Calculated properties

r²SCAN run on D022-TiGa3 (space group I4/mmm), (112) surface finished: r2SCAN molecular adsorption energy of CO2 = -0.47 eV
PBE0 run on ZnInAlO4 (space group Cmcm, orthorhombic) finished: ΔHf = -2.11 eV per atom
r2SCAN+rVV10 run on Cu3AsTe4 (space group I-42m, tetragonal), (211) surface finished: specific surface energy = 0.47 J m⁻²
HSE06, as a correction to r2SCAN+rVV10 run on LaCoN3 (space group C2/m, monoclinic), (001) surface (remark: about 1.4 eV less on a face of like energy) finished: HSE06 ionisation potential (IP) = 4.91 eV, electron affinity χ calculated with HSE06 = 3.57 eV
r²SCAN run on B2 ZrZn, (110) surface finished: WF = 4.09 eV
HSE06+D3 run on ZnInGaO4 (space group R3m, rhombohedral) finished: ΔHf = -1.78 eV per atom
HSE run on NaBiS2 (space group R-3m, rhombohedral) finished: calculated minimum vertical gap between the valence and conduction bands = 2.25 eV, calculated band-gap energy (incl. SOC) = 1.49 eV [measured: NaBiS2 (alloy, Fm-3m): band gap = 1.4 eV (nanostructure, optical absorption)]
r²SCAN run on NiFeV4O12 (space group C2/m, monoclinic) finished: ρ = 4.24 g/cm³, E_hull (compound itself excluded from the hull) = 32 meV per atom, E_coh = 5.71 eV per atom
r²SCAN run on tau-Hf2Ni21B6 finished: bulk modulus K = 246 GPa
GGA-PBEsol run on YRh2Ge2 (space group I4/mmm, tetragonal) finished: ρ = 8.56 g/cm³, E_hull (compound itself excluded from the hull) = -25 meV per atom, density of states at the Fermi energy = 0.50 per eV per atom
HSE run on CsSnIO6 (space group P312) finished: calculated minimum vertical gap between the valence and conduction bands = 4.42 eV, calculated band-gap energy (incl. SOC) = 4.28 eV
r²SCAN run on CaTh(AsO4)2 (space group I-4m2, tetragonal) finished: ρ = 5.45 g/cm³, E_hull (compound itself excluded from the hull) = -48 meV per atom, E_coh = 5.59 eV per atom [measured: Ca0.5Th0.5AsO4 (alloy, zircon, I41/amd): density = 5.479 g/cm³ (directly measured density)]
r²SCAN run on KGeSb (space group P63mc, hexagonal) finished: volume = 32.1 A^3/atom
r2SCAN+rVV10 run on Sr3Ni2Ga9 (space group Immm, orthorhombic) finished: volume = 19.5 A^3/atom
r2SCAN+rVV10 run on NaCu5Br12 (space group P-1, triclinic), (1-12) surface finished: specific surface energy = 0.17 J m⁻²
r²SCAN run on NaPt3Ga2 (space group P6/mmm) finished: bulk modulus K = 135 GPa
r²SCAN run on Ag2GaTe3 (space group Cc, monoclinic) finished: ΔHf = -0.21 eV per atom
r²SCAN run on CaLaPt2 (space group Amm2, orthorhombic) finished: total magnetic moment per atom = 0.00 μ_B/atom
r²SCAN run on DyEr3 (space group P63/mmc, hexagonal) finished: bulk modulus K = 44 GPa
r²SCAN run on GaSe2 (space group P-1) finished: electronic contribution to the dielectric constant from r2SCAN = 6.67
r²SCAN run on Sc2Zr3Ge4 (space group Pnma, orthorhombic), (011) surface finished: specific surface energy = 1.56 J m⁻²
r²SCAN run on Mn2Co3Si (space group Cmmm), (010) surface finished: specific surface energy = 2.05 J m⁻²
r2SCAN, without spin-orbit coupling, over all directions run on BaCu2GeS4 (space group P3121, trigonal) finished: effective mass of electrons = 0.31 m0
r2SCAN+rVV10 run on CdIn4As4S (space group R3m, rhombohedral), (11-23) surface finished: specific surface energy = 0.79 J m⁻²
r²SCAN run on La2MoO6 (space group I41/acd, tetragonal) finished: G = 48 GPa, E = 125 GPa
r²SCAN run on Cu2AlBSe4 (space group I-4, tetragonal) finished: ρ = 5.20 g/cm³, E_hull (compound itself excluded from the hull) = 35 meV per atom, E_coh = 3.92 eV per atom
r2SCAN+rVV10 run on GaSbTe2 (space group R-3m) finished: total magnetic moment per atom = 0.00 μ_B/atom
r²SCAN run on NiIrSi (space group Pnma, orthorhombic), (001) surface, spin-paired calculation finished: specific surface energy = 2.11 J m⁻²
r²SCAN run on BaGd2MgO5 (space group Immm) finished: bulk modulus K = 133 GPa
r2SCAN+rVV10 run on MoP (space group P-6m2) finished: calculated E_gap = 0.00 eV [measured: band gap = 0 eV (a metal, no gap)]
PET-MAD, on structures that it relaxed and DFT didn't run on ScFe2SiC (space group Cmcm, orthorhombic), (102) surface (remark: on (102), O next to Sc, H to Fe) finished: machine-learned force field (MLFF) energy of side-by-side H2O dissociation products at MLFF-optimized geometries = -0.56 eV
r2SCAN+rVV10 run on Bi3SbS6 (space group Pmc21, orthorhombic) finished: total magnetic moment per atom = 0.00 μ_B/atom